ZnSnO3 (R32) was studied in PBEsol, where its cell volume per atom equals 11.4 Å³/atom.
monoclinic Bi₂AsS₂ (#12) was studied in PBEsol0, where its cell volume per atom equals 24.9 Å³/atom.
tetragonal Ti₂PdSb₃ (#115) was studied in r2SCAN, where its cell volume per atom equals 20.3 Å³/atom.
cubic Be₄IrIn (#216) was studied in MS0, where its cell volume per atom equals 10.5 Å³/atom.
trigonal BaInSb (#156) was studied in PBEsol, where its cell volume per atom equals 34.9 Å³/atom.
hexagonal LiSrP (#194) was studied in MACE-MPA-0 (machine-learned potential), where its cell volume per atom equals 22.4 Å³/atom.
Within PET-OMAD-S (machine-learned potential), hexagonal SrO (strontium monoxide) (#194) is found to have a cell volume per atom of 19.8 Å³/atom. Experimentally, SrO (Fm-3m) has a volume of 17.19 Å³/atom (298 K, diffraction).
CrB-type niobium monoboride (ε_biax = -1.6% in the (001) plane) was studied in AM05, where its cell volume per atom equals 10.9 Å³/atom. Measurements on unstrained NbB (Cmcm) find a volume of 11.39 Å³/atom (diffraction).
rhombohedral SrLi₄P₂ (#166) was studied in LDA, where its cell volume per atom equals 16.9 Å³/atom.
Within HISS, cubic V₂MoCr (#225) (uniaxially strained by +0.75% along [110]) is found to have a cell volume per atom of 12.8 Å³/atom.
CuPSe (Pnma) was studied in r2SCAN, where its cell volume per atom equals 19.3 Å³/atom.
cubic NbPtGa (#216) (uniaxially strained by +1% along [001]) was studied in MS-PBEl, where its cell volume per atom equals 18.1 Å³/atom.
C11b Cr2Al (I4/mmm) (+0.8% biaxial strain in the (110) plane) was studied in r2SCAN, where its cell volume per atom equals 12.5 Å³/atom.
ZrTi3S8 (R-3m) (at 1.5 GPa) was studied in PET-OMat-S (machine-learned potential), where its cell volume per atom equals 20.2 Å³/atom.
monoclinic BeCu₂BrCl₃ (#8) was studied in PBEsol, where its cell volume per atom equals 20.3 Å³/atom.
hexagonal Li₃Lu₃Zn₂Ag (#189) was studied in SevenNet-l3i5 (machine-learned potential), where its cell volume per atom equals 20.3 Å³/atom.
SnFBr (C2/m) was studied in vdW-DF, where its cell volume per atom equals 25.2 Å³/atom.
tetragonal MnTiNbAu (#99) was studied in PBEsol, where its cell volume per atom equals 15.6 Å³/atom.
L12 VRh₃ (uniaxially strained by +2.4% along [001]) was studied in LDA, where its cell volume per atom equals 13.2 Å³/atom. In experiments on unstrained VRh3 (Pm-3m), the volume is 13.55 Å³/atom (diffraction).
tetragonal SrAgBi (#109) (pressurized to 4 GPa) was studied in r2SCAN, where its cell volume per atom equals 29.1 Å³/atom. When SrAgBi (P63/mmc) at ambient pressure is measured, the volume is 29.10 Å³/atom (diffraction).
tetragonal MgYScAu₂ (#119) was studied in HSE06, where its cell volume per atom equals 22.4 Å³/atom.
monoclinic K₂CaZnSTe₂ (#8) was studied in PBEsol+D3(BJ), where its cell volume per atom equals 30.2 Å³/atom.
Within r2SCAN, Zn3As2O8 (P-1) is found to have a cell volume per atom of 12.1 Å³/atom. In the lab, Zn3As2O8 (P21/c) shows a volume of 11.87 Å³/atom (diffraction).
stannite copper cadmium tin sulphide (#121) was studied in PET-MAD-S 1.6 (machine-learned potential), where its cell volume per atom equals 21.2 Å³/atom.